First-principles data

Task: estimate the PBEsol, harmonic result for SrPd₃Cu₂ (space group P6/mmm, No. 191) (at: L).
Answer: lowest non-acoustic phonon frequency at Γ using the PBEsol functional (negative values denote imaginary modes) 65 cm⁻¹, ω_max(Γ) (PBEsol, no NAC) 263 cm⁻¹, lowest cell-doubling zone-boundary phonon frequency from PBEsol (imaginary frequencies given as negative) -37 cm⁻¹, largest imaginary phonon frequency from PBEsol (shown as negative, 0 if none) -37 cm⁻¹, maximum phonon frequency (PBEsol) 285 cm⁻¹ and frequency of the softest phonon mode at L from DFT-PBEsol (negative for an unstable mode) -37 cm⁻¹

Q: What does r2SCAN+rVV10 give for zinc chromate(VI) (ZnCrO₄) (space group Cmcm, No. 63)?
A: The ρ_calc is 4.29 g/cm3, the formation energy with respect to competing phases is -58 meV atom⁻¹ and the cohesive energy of the solid is 4.61 eV atom⁻¹.

Task: estimate the an independent-particle absorption spectrum (r2SCAN+rVV10, shifted to HSE06's gap) result for RbSnF₃ (space group R3m, No. 160).
Answer: high-frequency dielectric constant ε∞ in the independent-particle approximation 2.75, polarization-dependent absorption edge shift 0.26 eV and calculated absorption onset relative to the band gap 0.07 eV

Task: estimate the r2SCAN+rVV10 result for fluorite-type plumbous fluoride.
Answer: ΔEf -2.58 eV atom⁻¹
In experiments on PbF2 (Fm-3m), the formation enthalpy is -2.3354 eV/atom (β, 298.15 K).

Q: What does r2SCAN, for the best-conducting or the mean polarisation give for Li2Pt (space group P6/mmm)?
A: The threshold energy for interband transitions to give ε″ = 1 (most conductive or averaged polarisation) is 0.70 eV and the energy of the first plasmon for the polarisation of highest conductivity or averaged over polarisations is 7.78 eV.

Task: estimate the r2SCAN meta-GGA result for SbPSe₃ (space group P3, No. 143).
Answer: magnetic moment per atom 0.00 μ_B/atom

Q: What does vdW-DF-cx give for anti-K2NiF4-type K₄OBr₂?
A: The cell volume per atom is 31.1 Å3/atom.
Experiment gives it a volume of 31.25 Å³/atom (diffraction).

Q: What does r2SCAN+rVV10, from the elastic constants give for BaTe3 (space group P-421m)?
A: The longitudinal sound velocity vl (polycrystalline average) is 3.01 km s⁻¹, the polycrystalline transverse sound velocity is 1.79 km s⁻¹ and the Debye temperature θD calculated from elastic constants is 179 K.

Q: What does r2SCAN meta-GGA give for LaBiSe (space group I4/mmm)?
A: The ΔEf is -1.64 eV atom⁻¹.

Task: estimate the r2SCAN meta-GGA result for RaGa2S4 (space group Cccm).
Answer: ΔEf -1.38 eV atom⁻¹

Task: estimate the r2SCAN meta-GGA result for SrMgSn₃ (space group I4mm, No. 107).
Answer: ρ_calc 5.15 g/cm3, formation energy with respect to competing phases 136 meV atom⁻¹, cohesive energy of the solid 2.96 eV atom⁻¹ and DOS(EF) 0.39 per eV per atom

Q: What does r2SCAN+rVV10 give for HfGeTe (space group P4/nmm, No. 129)?
A: The ΔEf is -0.77 eV atom⁻¹.

Task: estimate the r2SCAN meta-GGA result for boron arsenate (BAsO₄) (space group P2/c, No. 13).
Answer: high-frequency dielectric constant 3.02, lowest optical phonon frequency 84 cm⁻¹, highest optical phonon frequency for q → 0 including the nonanalytic term 1151 cm⁻¹ and Reststrahlen band width (Re ε < 0) within 770–1250 cm⁻¹ 155 cm⁻¹

Task: estimate the r2SCAN+rVV10 result for SrGa₂Al₆ (space group P4/mmm, No. 123).
Answer: cell volume per atom 18.6 Å3/atom

Q: What does DFT (PBE) give for NaAlTe₂ (space group I4/mcm, No. 140)?
A: The magnetic moment per atom is 0.00 μ_B/atom.

Task: estimate the DFT (PBEsol) result for CaAlSiH (space group P4/nmm).
Answer: ρ_calc 2.48 g/cm3 and DOS(EF) 0.12 per eV per atom